First-principles data

crystal  symmetry  system  measured  theory  remark  maximum zone-center phonon frequency (no LO-TO splitting) [cm⁻¹]
diamond (C)  -  (110) biaxial strain, ε = +2%  unstrained C (diamond, Fd-3m): highest zone-centre phonon 1332 cm⁻¹ (single crystal, T2g, Raman)  PBE  without LO-TO splitting  1279
Sn2Ag5Zr  Pmm2  -  -  PET-OMAD-S (machine-learned potential)  doubtful: it relaxed to a cell whose proportions differ from the given one's by over 8%; without LO-TO splitting  187
Ti5SiC6  P31m  -  -  MACE-MPA-0 (machine-learned potential)  without LO-TO splitting  614
InAlSb2  P3m1  +1% uniaxial strain along [11-20]  -  PET-OMAD-S (machine-learned potential)  without LO-TO splitting  296
ordered In0.75Ga0.25As  Cm  -  -  PET-OMat-S (machine-learned potential)  without LO-TO splitting  229
2H-Si  -  -  highest zone-centre phonon 516 cm⁻¹ (4-layer polytype, powder, Raman at room temperature)  r2SCAN  without LO-TO splitting  514
GaInN2  R-3m  -  -  PBE  without LO-TO splitting  539
ordered Cd0.2Hg0.8S  R3m  -  -  PET-MAD-S 1.6+D3(BJ) (machine-learned potential)  without LO-TO splitting  288
Cd2Zn6S7Se  P3m1  -  -  Stillinger-Weber (force field)  without LO-TO splitting  459
Co3Ru3MoTi  P4mm  -  -  MACE-MPA-0 (machine-learned potential)  without LO-TO splitting  220
Li2SbTaO6  R3  -  -  MACE-MPA-0+D3(BJ) (machine-learned potential)  without LO-TO splitting  732
ordered Cd0.5Hg0.5S0.5Se0.5  R3m  -3% biaxial strain in (0001), no Poisson relaxation  -  revPBE  without LO-TO splitting  276
AlBNAs  R3m  -  -  LDA  without LO-TO splitting  909
LiSbTe2  P-3m1  -3% uniaxial strain along [0001]  -  vdW-DF-cx  without LO-TO splitting  289
InN  F-43m  -  InN (F-43m): highest zone-centre phonon 457 cm⁻¹ (film, Raman scattering)  PBEsol  without LO-TO splitting  451
cubic perovskite SnCsF3  -  -  -  SevenNet-l3i5 (machine-learned potential)  without LO-TO splitting  125
AlGaNP  R3m  at p = 5 GPa  -  PET-MAD-S 1.6 (machine-learned potential)  without LO-TO splitting  711
ordered In0.5Ga0.5P0.5As0.5  R3m  +1.5% biaxial strain in (0001), no Poisson relaxation  -  MACE-MPA-0 (machine-learned potential)  without LO-TO splitting  317
α-GeTe  R3m  -  highest zone-centre phonon 127 cm⁻¹ (rhombohedral ferroelectric, Raman scattering)  LDA  without LO-TO splitting  129
Sn2Mn3Ta3  P-6m2  -  -  MACE-MPA-0 (machine-learned potential)  without LO-TO splitting  170
Pt3Ta5Si8  Pm  -  -  PET-OMAD-S (machine-learned potential)  without LO-TO splitting  462
ZrCdO3  R3c  -  -  vdW-DF2  without LO-TO splitting  697
NbSe2  -  2D slab, under an in-plane biaxial strain of +0.75%  -  MACE-MPA-0 (machine-learned potential)  without LO-TO splitting  288
InGa3Se4  P3m1  -  -  SevenNet-0+D3(BJ) (machine-learned potential)  without LO-TO splitting  275
Bi2Mg2Ca  P-3m1  (0001) biaxial strain, ε = -0.5%  -  PBE+D3(BJ)  without LO-TO splitting  247
Al2Ga3N2As3  Imm2  -  -  PET-MAD-S 1.6 (machine-learned potential)  without LO-TO splitting  698
FePtPdNi  Cmmm  -  -  EAM (force field)  without LO-TO splitting  266
GaP  -  (110) biaxial strain, ε = +1%  unstrained GaP (zinc blende, F-43m): highest zone-centre phonon 367.3 cm⁻¹ (300 K, Raman scattering)  GFN1-xTB (tight binding)  without LO-TO splitting  298
ordered Zr0.5Ti0.5O2  P-4m2  at p = 3 GPa  Zr0.5Ti0.5O2 (alloy, Pbcn) at ambient pressure: highest zone-centre phonon 799 cm⁻¹ (Raman spectroscopy)  rigid-ion Morse (force field)  without LO-TO splitting  936
zinc-blende CdSe  F-43m  at 4 GPa  CdSe (zincblende, F-43m) at ambient pressure: zone-centre TO phonon 169 cm⁻¹ (300 K)  PBE  without LO-TO splitting  178
Rh3Si2  P-3m1  (0001) biaxial strain, ε = -2%  -  PBEsol  without LO-TO splitting  399
InTe  P63/mmc  -  -  PBEsol  without LO-TO splitting  147